Computed values

| crystal | space group | method | remark | result | experiment |
|---|---|---|---|---|---|
| orthorhombic Hg2MgSTe2 | Imm2, #44 | MACE-MPA-0 (machine-learned potential) | without LO-TO splitting | ω_max(Γ) 269 1/cm | - |
| monoclinic TiCl4 | P2/c, #13 | PET-MAD-S 1.6+D3(BJ) (machine-learned potential) | - | average volume per atom 24.8 Å3/atom | TiCl4 (P21/c): volume = 29.62 Å³/atom (150 K, diffraction) |